Calculated properties

1. RuRhP (Pnma), (210) surface: PET-MAD transition-state energy for splitting H2O by a learned potential, which relaxed the structures -0.02 eV, adsorption energy of whole H2O by a learned potential, which relaxed the structures -0.70 eV, energy of H2O's fragments side by side by a learned potential, which relaxed the structures -0.23 eV
2. SiC: 4H-SiC with 2 N added and 3 C removed, in charge state +2, structure 19b8f1: our DFT code (PBEsol) energy from the start -0.16 eV
3. CrB-type ThCo: r2SCAN+rVV10 volume 20.1 Å³/atom; vs measured: volume 21.16 Å³/atom (diffraction)
4. SrSm2S2F4 (C2/m): GGA-PBEsol density 5.77 g/cm³
5. Cs2SiTe3 (C2/m): r²SCAN volume 46.1 Å³/atom
6. Li11Ir7Pt4Ga22 (C2/m): r²SCAN density 10.16 g/cm³, energy above competing phases 6 meV/atom, cohesive energy 4.04 eV/atom, states at Fermi level 0.35 per eV per atom
7. matlockite-type YOCl: G₀W₀@r2SCAN, before the exciton calculated band gap by G0W0, before the exciton 7.29 eV
8. half-Heusler HfRhSb (F-43m): r2SCAN+rVV10 energy of formation -1.05 eV/atom
9. NbOCl3 (P-421m): r2SCAN+rVV10 volume 22.8 Å³/atom; vs measured: volume 23.43 Å³/atom (diffraction)
10. YPdCu4 (P-6m2): r²SCAN net moment 0.00 μB/atom
11. Pb3BiTe5 (P3m1): r²SCAN energy of formation -0.35 eV/atom
12. 1.5 µm of AlSb, doped to 1e15 cm⁻³: GGA-PBEsol energy above the binaries 0.0 meV per atom
13. Bi2(SO4)3 (R-3): r²SCAN hole self-trapping energy 0.97 eV, depth of the self-trapped hole's level 2.71 eV
14. ThUAl4 (F-43m): GGA-PBE density 7.79 g/cm³, energy above competing phases 80 meV/atom, cohesive energy 4.62 eV/atom, states at Fermi level 1.65 per eV per atom
15. as-grown cubic BN with 10^18.5 cm⁻³ Be doping (growth conditions: 1500 °C, anion share 1): our DFT code (r2SCAN) log10 of the holes per cm³ 17.82, log10 of the solubility per cm³ 19.46, supersaturation -0.663 eV
16. K2SbF5 (Cmcm): r²SCAN hole self-trapping energy 1.45 eV, depth of the self-trapped hole's level 3.19 eV
17. ScHfV2Si2 (I4mm): r²SCAN energy of formation -0.68 eV/atom
18. Rb2NaNO4 (P21/m): r²SCAN net moment 0.00 μB/atom
19. GaAs:Mg ([Mg] = 10^19.62 cm⁻³, growth temperature 400 °C, anion share 0.6): VASP (PBEsol with hybrid band edges) log10 of the holes per cm³ 17.75, log10 of the compensating charge per cm³ 19.14, supersaturation 0.440 eV
20. K2ZrF6 (Pmn21): r²SCAN net moment 0.00 μB/atom
21. C: diamond with 1 B and 1 S added, and 4 C removed, structure 74bc39: our DFT code (PBEsol) energy from the start -0.65 eV
22. GaAlAsI (Cmcm): r2SCAN+rVV10 density 4.40 g/cm³, energy above competing phases 122 meV/atom, cohesive energy 3.22 eV/atom, states at Fermi level 0.13 per eV per atom
23. SrNbF7 (P312): r²SCAN density 3.26 g/cm³, energy above competing phases 134 meV/atom, cohesive energy 5.19 eV/atom
24. Si: the Si(001) surface with 2 Br and 1 H added, and 2 Si removed, structure 0f21bc: r²SCAN energy from the start 0.14 eV